HSE gives CsHg2AuI6 (space group P1, #1) a computed Eg of 2.59 eV.
r2SCAN+U predicts that Cu6CrO8 (space group Fm-3m, #225) has a density of 5.11 g/cm3 and a formation energy ΔEcp relative to the most competing phases of 90 meV per atom.
GGA-PBE predicts that LaOsC (space group P4_2/mmc, #131) has a volume per atom of 19.0 Å³/atom.
rev-vdW-DF2 gives AgCuBr4 (space group C2/c) a density of 5.31 g/cm3, a formation energy ΔEcp relative to the most competing phases of 15 meV per atom and a density of states at the Fermi level of 0.73 per eV per atom.
GGA-PBE gives TaW3 (space group P4/mmm, #123) a formation energy of -0.09 eV/atom.
GGA-PBE predicts that Y4AsP2 (space group C2/c) has a density of 4.53 g/cm3, a formation energy ΔEcp relative to the most competing phases of 8 meV per atom, an atomization energy per atom of 5.20 eV/atom and a density of states at the Fermi level of 0.39 per eV per atom.
r²SCAN gives HgTaO3 (space group P-31m, #162) a formation energy of -2.24 eV/atom.
r²SCAN predicts that Au3In (space group P6_3/mmc, #194) has a volume per atom of 18.5 Å³/atom. Experimentally, Au3In (Pmmn) has a volume of 17.98 Å³/atom (diffraction).
r2SCAN+rVV10 predicts that NiPt(CN)6 (space group Fm-3m, #225) has a volume per atom of 20.0 Å³/atom.
GGA-PBE predicts that TlSe-type InGaTe2 (space group I4/mcm) has a total magnetic moment per atom of 0.00 μ_B/atom.
HSE gives RbTlTe (space group P2_1/m, #11) a computed Eg^dir of 2.16 eV.
HSE predicts that K2CuAuCl6 (space group P2_1/c, #14) has a computed Eg of 0.67 eV.
HSE predicts that Ag2TiSe3 (space group Cmc2_1, #36) has a computed Eg^dir of 1.22 eV.
r2SCAN+rVV10 predicts that RbAu (space group Pnma, #62) has a volume per atom of 34.6 Å³/atom. Measurements on RbAu (Pm-3m) find a volume of 34.64 Å³/atom (diffraction).
r²SCAN predicts that Fe5Al4 (space group I4/mmm, #139) has a computed Eg of 0.00 eV.
r²SCAN gives Sr4PbCeO8 (space group P2/m, #10) a computed Eg of 2.13 eV.
r2SCAN+U+rVV10 predicts that NiSn(OH)6 (space group R3, #146) has a total magnetic moment per atom of 0.00 μ_B/atom.
r²SCAN gives Rb2PdAs2 (space group Cmcm, #63) a computed Eg of 1.24 eV.
r²SCAN predicts that K2SrWO5 (space group P4/nmm, #129) has a density of 4.76 g/cm3, a formation energy ΔEcp relative to the most competing phases of 49 meV per atom and an atomization energy per atom of 5.31 eV/atom.
HSE06+D3 gives VPS3 (space group C2/m, #12) a volume per atom of 18.3 Å³/atom.
r²SCAN predicts that Li2RaZnAs2 (space group P3m1) has a computed Eg of 0.48 eV.
r²SCAN gives BiMnOsO6 (space group P312) a r2SCAN saturation magnetization μ_0M_s of 0.00 T.
GGA-PBEsol predicts that Zr10Fe10Si10H9 (space group P-4, #81) has a density of 6.37 g/cm3 and a density of states at the Fermi level of 0.70 per eV per atom.
r²SCAN predicts that K2CrCl4 (space group P2_1/c, #14) has a computed Eg^dir of 1.90 eV.